MACE-MPA-0+D3(BJ) (machine-learned potential) run on YLuNb2O8 (#5), (1,1) superlattice finished: formation energy = -3.33 eV/atom
DFT (PBEsol) run on InBiV2O8 (#82), (1,1) superlattice finished: calculated band gap = 1.47 eV
DFT (PBEsol) run on InAl2NP2 (P3m1) finished: formation energy = -0.43 eV/atom
DFT (PBEsol) run on Ta2Pd5Ir5 (#10), (1,1) superlattice finished: density of states within about 0.4 eV of the Fermi level = 0.822 states/eV per atom
MACE-MPA-0 (machine-learned potential) run on Co2Cu3Pd3 (#47), (1,1) superlattice finished: bulk modulus = 150 GPa
HSE06 hybrid DFT run on HfTiCr4 (F-43m), 1 + 1 superlattice finished: formation energy = 0.66 eV/atom
HSE06 hybrid DFT run on Bi2VSbO8 (#13), (2,2) superlattice finished: volume = 13.4 Å³/atom
HSE06 hybrid DFT run on BaSrPb2Br2 (#160), (1,1) superlattice (remark: doubtful: it includes the strain energy of another functional's geometry) finished: formation energy = -1.40 eV/atom
mBJ run on ordered Mg0.75Zn0.25S (#215) finished: onset of strong absorption (10 per μm) = 5.274 eV, reflectance at 589 nm = 10.90 %, refractive index at 589 nm = 1.986, extinction coefficient at 589 nm = 0.000, refractive index at 193 nm = 2.884, extinction coefficient at 193 nm = 0.729
PBEsol+DMFT run on NbAl (#123) finished: largest lasting moment of a d shell in the paramagnet = 0.093 μB, largest instantaneous moment of a d shell = 1.716 μB, mass enhancement of the quasiparticles = 1.100
r2SCAN meta-GGA run on Ti4ZnGaN2 (#164), (2,2) superlattice finished: density of states within about 0.4 eV of the Fermi level = 0.438 states/eV per atom
r2SCAN+SOC run on MoPt2 (I4/mmm) finished: density of states within about 0.4 eV of the Fermi level = 0.668 states/eV per atom
SOGGA run on rock-salt InAs (Fm-3m) finished: formation energy = -0.06 eV/atom [measured: InAs (F-43m): formation enthalpy = -58.6 kJ/mol (298 K)]
PET-OMat-S (machine-learned potential) run on NbMoC2 (#194) finished: shear modulus (Hill average) = 165.2 GPa, Young's modulus (Hill average) = 420.9 GPa, elastic constant C11 = 503.0 GPa, elastic constant C12 = 191.1 GPa, elastic constant C13 = 182.4 GPa, elastic constant C33 = 701.0 GPa
HSE06 hybrid DFT run on Zn2Hg4TeSSe4 (#8), (2,2) superlattice finished: calculated band gap = 0.50 eV
PBEsol+DMFT run on VGe2 (#139) finished: calculated band gap = 0.00 eV
rev-vdW-DF2 run on MnS2 (#194) finished: density of states within about 0.4 eV of the Fermi level = 0.531 states/eV per atom, spin polarisation near the Fermi level = 69.45 %, largest spin moment on one atom = 1.171 μB [measured: MnS2 (pyrite, Pa-3): ordered moment = 5 μB (for Mn)]
r2SCAN meta-GGA run on Fe4Ti2SiGe (#123), (3,3) superlattice finished: formation energy = -0.42 eV/atom
DFT (PBEsol) run on ordered Ta3Al0.5Ga0.5 (#12), (2,2) superlattice finished: formation energy = -0.15 eV/atom
r2SCAN+rVV10 run on Ge4SeSTe2 (#6), (2,2) superlattice finished: median energy of the optical transitions = 2.675 eV
DFT (PBEsol) run on Zn4TeSSe2 (P2221), 2 + 2 superlattice finished: formation energy = -0.61 eV/atom
DFT-LDA run on LaYIr2Zn (#47), (1,1) superlattice finished: calculated band gap = 0.00 eV
r2SCAN meta-GGA run on MnP-type IrSi (#62) finished: volume = 14.2 Å³/atom [measured: volume = 13.99 Å³/atom (diffraction)]
DFT (PBEsol) run on MoPtSi (#62) finished: calculated band gap = 0.00 eV